Computed values

| compound | symmetry | case | functional | remark | result | measured |
|---|---|---|---|---|---|---|
| AlSiCN | P3m1 | at a pressure of 2 GPa | DD-PBE0 | - | calculated band gap 4.59 eV | - |
| Ba2RuInO6 | Fm-3m | - | r2SCAN meta-GGA | not the ground state | electron effective mass 1.61 mₑ | - |
| yttrium hypocarbide electride | - | biaxial ε_∥ = +0.8%, (0001) plane | HSE12s | - | density of states N(E) averaged over approximately E_F ± 0.2 eV 0.623 states/eV per atom; average Fermi velocity 2.185 10⁵ m/s; total energy per atom referenced to zero strain 1.817 meV atom⁻¹; mean in-plane normal stress in the tension-positive convention 1.595 GPa | - |
| CaTa2O6 (calcium metatantalate) | Imm2 | - | r2SCAN meta-GGA | - | formation energy per atom -3.21 eV per atom | - |
| HfTiGeSi3 | C2 | - | r2SCAN meta-GGA | - | density of states N(E) averaged over approximately E_F ± 0.2 eV 0.316 states/eV per atom; isotropically averaged Drude plasma energy 5.490 eV; product of resistivity and electron mean free path, averaged over directions 12.60 10⁻¹⁶ Ω m² | - |
| Mg2LaNbO6 | R3 | - | HSE06+BSE | doubtful | E_B of the lowest-lying direct exciton 0.995 eV; optical gap (lowest bright exciton) 4.277 eV; refractive index at 589 nm including excitonic effects 2.157 | - |
| In5AlSb6 | Pmm2 | - | r2SCAN meta-GGA | without LO-TO splitting | highest Γ-point phonon frequency 300 cm-1 | - |
| Sr2AlO3H | I4mm | biaxial ε_∥ = -3%, (110) plane | r2SCAN meta-GGA | - | low-frequency dielectric constant 10.5 | - |
| BaPdP2 | Cmcm | - | DFT (PBEsol) | - | volume per atom 20.3 Å³/atom | - |
| Ra4TeSeF4 | Cmmm | - | r2SCAN meta-GGA | - | volume per atom 28.0 Å³/atom | - |
| VP | P-6m2 | - | r2SCAN meta-GGA | - | volume per atom 13.3 Å³/atom | VP (P63/mmc): volume 13.62 Å³/atom (diffraction) |
| YLuBiO2 | I4mm | - | HSE06 hybrid DFT | - | density of states N(E) averaged over approximately E_F ± 0.2 eV 0.100 states/eV per atom | - |
| h-TiAl2 | - | - | EAM (force field) | - | volume per atom 16.6 Å³/atom | volume 16.09 Å³/atom (diffraction) |
| TiNb4 | Fmmm | - | SOGGA | - | density of states N(E) averaged over approximately E_F ± 0.4 eV 1.433 states/eV per atom | - |
| BaNi2Si2N | I4/mmm | - | vdW-DF3-opt2 | - | volume per atom 15.6 Å³/atom | - |
| Sc2O2Te | P-3m1 | - | PBEsol+SOC | - | density of states N(E) averaged over approximately E_F ± 0.2 eV 0.125 states/eV per atom | - |
| CaScS2 | P4/mmm | - | r2SCAN meta-GGA | - | volume per atom 20.0 Å³/atom | - |
| InGaAl4P6 | P3m1 | biaxial ε_∥ = -2%, (0001) plane | MS0 | - | volume per atom 20.7 Å³/atom | - |
| Mn2Hg2STe3 | R3m | - | HSE06 hybrid DFT | - | calculated band gap 0.00 eV | - |
| HfZr2TiO8 | P-42m | biaxial ε_∥ = -0.5%, (100) plane | r2SCAN meta-GGA | without LO-TO splitting | highest Γ-point phonon frequency 749 cm-1 | - |
| MgRuPd2 | P4/mmm | - | MS1 | - | density of states N(E) averaged over approximately E_F ± 0.2 eV 1.047 states/eV per atom; average Fermi velocity 3.156 10⁵ m/s | - |
| MgZrIrGa | F-43m | - | PET-OMAD-S (machine-learned potential) | - | volume per atom 16.3 Å³/atom | - |
| ZnTiN2 (zinc titanium nitride) | I-42d | - | PET-MAD-S 1.6 (machine-learned potential) | - | formation energy per atom -1.09 eV per atom | - |
| AlPOTe2Se | P1 | - | r2SCAN meta-GGA | - | formation energy per atom -0.75 eV per atom | - |